DFT results

gallium orthotantalate (GaTaO4) in C2/m, (110) slab, 10.8-Å-thick slab; HSE12s; computed smallest valence-to-conduction band gap at the same k-point: 5.682 eV
Ru3AuAl4 intermetallic in Pmmm, Ga at the Al position (Ga_Al) (next to 6 Al and 8 Ru), 1 out of 16; r2SCAN-L (remark: doubtful: it includes the strain energy of another functional's geometry); ΔE_sub: 0.85 eV
zirconium tin sulfide Zr5Sn3S in P63/mcm; r²SCAN; unit-cell edge length a: 8.557 Å; lattice parameter c: 5.991 Å
SrMg2Bi2 in C2/m, (100) surface, 9.8 Å film; HSE06 (remark: doubtful); WF: 4.10 eV
WFe2Ni in I-4m2, (100) surface, 3.6 Å film; PBEsol+SOC (remark: doubtful: it includes the strain energy of another functional's geometry); γ_surf: 3.27 J/m^2
Al8NP7 in P-4m2, neutral P on the N site (P_N), 64-atom supercell, referenced to the pure elements; SevenNet-0 (machine-learned potential); ΔE_f: 0.48 eV
scandium molybdenum oxide ScMoO2 in R-3m, (11-20) slab, 7.6-Å-thick slab; r²SCAN; γ_surf: 0.53 J/m^2
Sr3HfGe2O9 in P-3m1, Se substituting for O (next to 1 Ge and 1 Hf), 1 in 27; HSE06; unit-cell edge length a: 5.670 Å; lattice parameter c: 6.896 Å; average distance from the dopant site to its 2 nearest neighbors: 2.426 Å; volumetric strain based on volume per atom: 5.646 %
Zr2Si in I4/mcm, Cr substituting for Zr, 25% Cr; r²SCAN; unit-cell edge length a: 6.477 Å; lattice parameter c: 5.214 Å; average distance from the dopant site to its 15 nearest neighbors: 3.144 Å; volumetric strain based on volume per atom: -6.035 %
WPt3Ni in C2/c, (110) surface, 8.4 Å film; PBEsol; WF: 5.14 eV
MgSeTe3Zn3 in Cm, (010) slab, 6.4-Å-thick slab; HISS (remark: doubtful: it includes the strain energy of another functional's geometry); γ_surf: 0.30 J/m^2
orthorhombic calcium metagermanate perovskite; r²SCAN; V/N: 10.4 Å³/atom [measured: volume = 10.32 Å³/atom (diffraction)]
Ir3Zn7 intermetallic in C2/m, (100) slab, 20.0-Å-thick slab; HSE06; electronic density of states near the Fermi level (within about 0.2 eV): 0.241 states/eV per atom
stannite CZGeS in I-42m, Pt at the Zn position (Pt_Zn), 1 out of 4; HSE06 (remark: doubtful: it includes the strain energy of another functional's geometry); ΔE_sub: 2.84 eV
HfS2TaTe2 in P3m1, neutral Ta on the Te site (Ta_Te) (next to 3 Ta), 24-atom simulation cell; rev-vdW-DF2; electronic density of states near the Fermi level (within about 0.4 eV): 0.451 states/eV per atom
hafnium niobium silicide HfNb2Si2 in P4/mbm, (101) slab, 10.8-Å-thick slab; SG4; electronic density of states near the Fermi level (within about 0.2 eV): 0.571 states/eV per atom
Zr3Mo3N4 in R32, Ta substituting for Zr, 1 in 12; PBEsol; ΔE_sub: 1.04 eV
Cu2HgSe2SiTe2 in Fmm2, (110) slab, 14.8-Å-thick slab; r²SCAN; ⟨d_NN⟩: 2.431 Å; vertical distance between the film's topmost and bottommost nuclei: 14.70 Å; separation of the closest pair of atoms: 2.238 Å
Mn3Fe3Ni4 intermetallic in P4/mmm, (110) slab, 6.9-Å-thick slab; HISS; computed band gap E_g: 0.00 eV
HfZr5In4 intermetallic in P4/mmm, (110) slab, 8.8-Å-thick slab; r²SCAN; ⟨d_NN⟩: 3.079 Å; vertical distance between the film's topmost and bottommost nuclei: 6.926 Å; separation of the closest pair of atoms: 3.001 Å
MnRu5Ga4 in P4/mmm, (101) surface, 11.7 Å film; r2SCAN+rVV10 (remark: doubtful); WF: 4.14 eV
AuCu2Zn intermetallic in I-4m2, (100) slab, 7.5-Å-thick slab; r²SCAN; γ_surf: 1.41 J/m^2
AsGa3In2P4 in Cm, (010) slab, 8.0-Å-thick slab; HSE06; ⟨d_NN⟩: 2.392 Å; vertical distance between the film's topmost and bottommost nuclei: 6.808 Å; separation of the closest pair of atoms: 2.325 Å
GeBiGaTe4 in C2/m, sheet, 2 layers; HSE06; computed band gap E_g: 0.56 eV
calcium mercury bromide Ca2HgBr6 in C2/m, two-dimensional crystal, 2-layer-thick film; rVV10; E_vac − E_CBM: 5.30 eV
cesium palladium telluride Cs2PdTe2 in Pbam; HSE06; computed band gap E_g: 1.69 eV
cadmium mercury zinc telluride Cd3HgZn2Te6 in P3m1; PBEsol; unit-cell edge length a: 4.487 Å; lattice parameter c: 22.08 Å
MoPd5 intermetallic, slab cut parallel to the (10-10) plane, film thickness ca. 8 Å, Miller–Bravais indices {11-20} in the hexagonal parent, Pt substitution at the outermost Pd positions; HSE06; computed band gap E_g: 0.00 eV
titanium tungsten carbide Ti2WC2 in R3m, Mo at the W position (Mo_W), doped with 14.3% molybdenum; MS-PBEl; electronic density of states near the Fermi level (within about 0.4 eV): 0.310 states/eV per atom
Fe2Co2Al7 intermetallic in C2/m, (100) slab, 8.9-Å-thick slab; EAM (force field); γ_surf: 1.52 J/m^2
NbNi14Zn intermetallic in P4/mmm, Ru at the Ni position (Ru_Ni) (site 4 of 5), 1 out of 28; PBEsol; ΔE_sub: 0.72 eV
cooperite (platinous sulfide), Ge at the S position (Ge_S), 1 out of 16; DD-r2SCANH (remark: doubtful: the moment doesn't fit the electron count, so bands are partly filled on this k-mesh); computed largest gap near E_F: 0.552 eV; computed occupied-unoccupied gap: 0.000 eV; net spin magnetization integrated over the cell: 1 μB; largest on-site spin moment: 0.120 μB [measured: undoped PtS (tetragonal, B17, P42/mmc): optical gap = 0.8 eV (polycrystal)]